{"formula": "Y₂C electride", "sg": "R-3m", "xc": "r²SCAN", "formation energy [eV/atom]": -0.42}
{"formula": "zinc-blende CdTe", "sg": "F-43m", "case": "on the r2SCAN+rVV10 structure", "xc": "G₀W₀@HSE06", "calculated least direct gap [eV]": 1.97, "measured": "band gap = 1.44 eV (298 K)"}
{"formula": "TmAu₂", "sg": "I4/mmm", "xc": "revPBE", "lattice constant a [Å]": 3.731, "lattice constant c [Å]": 9.049, "measured": "a = 3.648, c = 8.9 Å (MoSi2 type)"}
{"formula": "zincblende HgSe", "sg": "F-43m", "xc": "AM05", "formation energy [eV/atom]": -0.24, "measured": "formation enthalpy = -59.5 kJ/mol (298 K)"}
{"formula": "TaPt₃", "sg": "P2₁/m", "xc": "r²SCAN", "volume [Å³/atom]": 15.6, "measured": "volume = 15.35 Å³/atom (diffraction)"}
{"formula": "gamma′-Ni₃Al", "xc": "OFR2", "spin moment of Ni [μB]": 0.31, "measured": "ordered moment = 0.075 μB (cubic Cu3Au type (L1_2), for Ni, magnetisation)"}
{"formula": "delafossite CuGaO₂", "sg": "R-3m", "xc": "revPBE", "highest phonon at Γ with LO-TO splitting [cm⁻¹]": 689}
{"formula": "VCl₃", "sg": "R-3", "xc": "BLYP", "remark": "it relaxed far from the starting structure", "spin moment of V [μB]": 1.78}
{"formula": "defect chalcopyrite CdGa2S4", "sg": "I-4", "xc": "OFR2", "lattice constant a [Å]": 5.540, "lattice constant c [Å]": 10.170, "measured": "a = 5.577, c = 10.08 Å (thiogallate)"}
{"formula": "hexagonal FeGe", "sg": "P6/mmm", "xc": "GGA-PBE", "formation energy [eV/atom]": -0.12}
{"formula": "MnB₄", "sg": "P2₁/c", "xc": "r2SCAN+D3", "isotropic shear modulus [GPa]": 269, "isotropic Young's modulus [GPa]": 615, "isotropic Poisson's ratio": 0.142, "elastic constant C11 [GPa]": 566, "elastic constant C12 [GPa]": 84.7, "elastic constant C13 [GPa]": 112}
{"formula": "scheelite-type SrMoO₄", "sg": "I4₁/a", "xc": "vdW-DF-cx", "formation energy [eV/atom]": -2.66, "measured": "formation enthalpy = -370 kcal/mol (298 K)"}
{"formula": "LaAuSb₂", "sg": "P4/nmm", "xc": "r²SCAN", "volume [Å³/atom]": 26.5, "measured": "volume = 25.66 Å³/atom (diffraction)"}
{"formula": "Cs₂HgSe₂", "sg": "Pbam", "case": "r2SCAN+rVV10 optimized structure", "xc": "an optimally tuned hybrid with spin-orbit coupling", "calculated band gap [eV]": 3.73, "measured": "band gap = 2.9 eV (powder, diffuse reflectance)"}
{"formula": "chalcopyrite AgFeSe₂", "xc": "r2SCAN+D3", "spin moment of Fe [μB]": 3.42}
{"formula": "3R-LaCuO₂", "xc": "optB88-vdW", "remark": "without LO-TO splitting", "highest zone-center phonon [cm-1]": 628, "measured": "highest zone-centre phonon = 652 cm⁻¹ (3-layer polytype, powder, Raman)"}
{"formula": "AlB2-type CrB₂", "xc": "revPBE+D3", "isotropic shear modulus [GPa]": 215, "isotropic Young's modulus [GPa]": 513, "isotropic Poisson's ratio": 0.195, "elastic constant C11 [GPa]": 657, "elastic constant C12 [GPa]": 148, "elastic constant C13 [GPa]": 119, "measured": "shear modulus = 175 GPa (single crystal, 300 K, rectangular parallelepiped resonance), Young's modulus = 540 GPa, Poisson's ratio = 0.206 (single crystal, 300 K, rectangular parallelepiped resonance), C11 = 583.7 GPa (single crystal, 300 K, rectangular parallelepiped resonance), C12 = 117.3 GPa (single crystal, 300 K, rectangular parallelepiped resonance), C13 = 119.7 GPa (single crystal, 300 K, rectangular parallelepiped resonance)"}
{"formula": "rocksalt BaSe", "sg": "Fm-3m", "xc": "LAK", "volume [Å³/atom]": 37.8, "measured": "volume = 35.94 Å³/atom (diffraction)"}
{"formula": "La₄InSbS₉", "sg": "P4₁2₁2", "xc": "DFT-LDA", "formation energy [eV/atom]": -1.67}
{"formula": "C15 ZrMo₂", "sg": "Fd-3m", "xc": "B3LYP", "bulk modulus [GPa]": 194, "measured": "bulk modulus = 200.4 GPa (longitudinal and transverse sound velocities)"}
{"formula": "scheelite-type CaMoO4", "sg": "I41/a", "xc": "r2SCAN0", "remark": "the highest of several in any direction", "LO phonon at Γ [cm⁻¹]": 962}
{"formula": "GdNi", "sg": "Cmcm", "xc": "BLYP", "formation energy [eV/atom]": -0.53, "measured": "formation enthalpy = -60.6 kJ/mol (powder, direct synthesis calorimetry)"}
{"formula": "rocksalt AgBr", "xc": "B3LYP", "electronic permittivity": 4.64, "measured": "electronic permittivity = 4.6 (from n squared)"}
{"formula": "HfAu₃", "sg": "Pmmn", "xc": "revPBE", "lattice constant a [Å]": 4.887, "lattice constant b [Å]": 6.145, "lattice constant c [Å]": 4.981}